Task: estimate the r2SCAN+D3(BJ) result for monoclinic CoAsO₄ (C2/m, monoclinic) (remark: without LO-TO splitting).
Answer: top zone-centre optical mode 689 cm-1

Task: estimate the DFT-PBEsol result for Pd6In3Mg2Ga (Cmmm) (remark: without LO-TO splitting).
Answer: top zone-centre optical mode 285 cm-1

Task: estimate the DFT (LDA) result for tetragonal Al₃Ru₄W (I4/mmm, tetragonal).
Answer: calculated energy band gap 0.00 eV

Q: What does hybrid DFT (HSE06) give for NaRa2O6Br (Fm-3m)?
A: The lowest optical-branch frequency at the BZ center (negative for an imaginary mode) is 91.13 cm-1.

Task: estimate the DFT-PBEsol result for cubic MgNaRb₂F₆ (Fm-3m, cubic).
Answer: polycrystalline longitudinal elastic wave velocity v_l 4.260 km/s, polycrystalline shear wave velocity 2.316 km/s and θ_D from elastic constants 310.3 K

Task: estimate the PET-OMAD-S (machine-learned potential) result for tetragonal Rh₂NbTi₅ (P-4m2, tetragonal).
Answer: shear modulus (VRH average) 46.51 GPa, E_VRH 126.3 GPa, elastic constant C11 210.5 GPa, elastic constant C12 109.5 GPa, elastic constant C13 117.3 GPa and elastic constant C33 226.7 GPa

Q: What does EAM (force field) give for tetragonal NiPt₂Mo (P4/mmm, tetragonal)?
A: The mean atomic volume is 14.2 A^3/atom.

Task: estimate the DFT-PBEsol result for monoclinic Nb₂Cd₃O₈ (C2/m, monoclinic).
Answer: mean atomic volume 14.2 A^3/atom

Q: What does DFT-PBEsol give for Y3HfZn4 (P4/mmm)?
A: The elastic constant C33 is 108.8 GPa, the elastic constant C44 is 53.69 GPa, the isotropic Poisson ratio (VRH) is 0.299, the polycrystalline longitudinal elastic wave velocity v_l is 4.194 km/s, the polycrystalline shear wave velocity is 2.245 km/s and the θ_D from elastic constants is 272.5 K.

Q: What does DFT-PBEsol give for rhombohedral CdK₄P₂ (R-3m, rhombohedral)?
A: The mass per unit volume is 2.234 g/cm³, the mean nearest-neighbour (NN) spacing is 2.893 angstrom, the cell parameter a is 5.630 angstrom, the lattice parameter c is 26.87 angstrom and the nearest-neighbor distance averaged over P atoms is 2.390 angstrom.
Measurements on CdK4P2 (R-3m) find a = 5.681 Å (single crystal, single-crystal X-ray diffraction).

Task: estimate the PET-OMat-S+D3(BJ) (machine-learned potential) result for monoclinic SrAg₂I₄ (C2/m, monoclinic).
Answer: bulk modulus 17 GPa

Q: What does PET-MAD-S 1.6 (machine-learned potential) give for tetragonal AlAg₂MgBa (I-4m2, tetragonal)?
A: The mean atomic volume is 25.0 A^3/atom.

Task: estimate the DFT-PBEsol result for tetragonal RhV (P4/mmm, tetragonal) (on the lattice of VPt).
Answer: mean nearest-neighbour (NN) spacing 2.668 angstrom and ⟨d_NN⟩ (Rh site, 12-fold coordination) 2.689 angstrom

Q: What does r2SCAN+rVV10 give for cubic PtRu (Pm-3m, cubic)?
A: The mean atomic volume is 14.7 A^3/atom.

Q: What does hybrid DFT (HSE06) give for tetragonal Ca₄AsBiO (I4mm, tetragonal) (on the lattice of Ca4AsSbO)?
A: The calculated min. direct gap is 1.939 eV.

Q: What does DFT (r2SCAN) give for tetragonal Ni₂SrBaSi₂ (P4mm, tetragonal)?
A: The mean atomic volume is 25.4 A^3/atom.

Q: What does hybrid DFT (HSE06) give for tetragonal AuLa₂Sr (P4mm, tetragonal) (remark: doubtful)?
A: The average band velocity magnitude at E_F is 2.534 10⁵ m/s.

Q: What does SOGGA give for Cd2Hg2Se3Te (R3m)?
A: The enthalpy of formation is -0.30 eV/atom.

Q: What does SevenNet-l3i5 (machine-learned potential) give for monoclinic Zr₂HfN₄ (Cm, monoclinic)?
A: The mean atomic volume is 13.7 A^3/atom.

Task: estimate the r2SCAN+rVV10 result for cubic Ir₂HfMg (Fm-3m, cubic).
Answer: enthalpy of formation -0.88 eV/atom

Task: estimate the hybrid DFT (HSE06) result for rhombohedral Ga₄CdP₄Se (R3m, rhombohedral) (+5.4% shear strain between [1-100] and [11-20]).
Answer: mean nearest-neighbour (NN) spacing 2.380 angstrom, minimum first-shell distance around Ga 2.357 angstrom and longest Ga bond length in the first coordination shell 2.423 angstrom

Task: estimate the TM result for BaSrNi2O6 (Fm-3m) (remark: doubtful).
Answer: net spin moment 0.20 μB per atom

Q: What does DFT (r2SCAN) give for tetragonal NbFr₂OF₅ (I4mm, tetragonal) (-4.5% uniaxial strain along [100])?
A: The strain energy is 2.030 meV/atom and the σ_uniaxial (tensile > 0) is -0.659 GPa.

Q: What does MACE-MPA-0 (machine-learned potential) give for tetragonal Ga₂ZnAgLa (I-4m2, tetragonal)?
A: The shear modulus (VRH average) is 32.19 GPa, the E_VRH is 83.75 GPa, the elastic constant C11 is 119.2 GPa, the elastic constant C12 is 34.25 GPa, the elastic constant C13 is 58.45 GPa and the elastic constant C33 is 90.05 GPa.

Q: What does r2SCAN+rVV10 give for trigonal Ti₃S₂Se₃Te (P3m1, trigonal) (+5.4% shear strain between [11-20] and [1-100]) (remark: without LO-TO splitting)?
A: The top zone-centre optical mode is 358 cm-1.

Task: estimate the DFT (r2SCAN) result for SbF3 (Cmcm).
Answer: average high-frequency dielectric constant 3.065 and polarization-averaged long-wavelength refractive index 1.751
As measured, SbF3 (Ama2) has a refractive index of 1.574 (at 589 nm, least principal value).

Q: What does SevenNet-0 (machine-learned potential) give for InGa2AlSb4 (I-42m)?
A: The mean atomic volume is 31.7 A^3/atom.

Task: estimate the PET-OMAD-S (machine-learned potential) result for hexagonal SiSn (P6₃mc, hexagonal) (-2% biaxial strain in the (0001) plane) (remark: without LO-TO splitting).
Answer: top zone-centre optical mode 350 cm-1

Q: What does r2SCAN+D3(BJ) give for monoclinic SnKFI₂ (P2₁/m, monoclinic) (+1.5% biaxial strain in the (001) plane)?
A: The longest I bond length in the first coordination shell is 3.199 angstrom and the lattice strain Δd/d_0 of the (001) planes is -1.453 %.

Q: What does sX-LDA give for trigonal Al₂Pt₂Ir (P-3m1, trigonal)?
A: The calculated energy band gap is 0.00 eV.

Q: What does DFT (r2SCAN) give for rhombohedral SnY₂CaO₆ (R3, rhombohedral)?
A: The ε_s is 12.6.

Q: What does DFT (LDA) give for Ni5Al3 (Cmmm) (+1% biaxial strain in the (100) plane)?
A: The calculated energy band gap is 0.00 eV.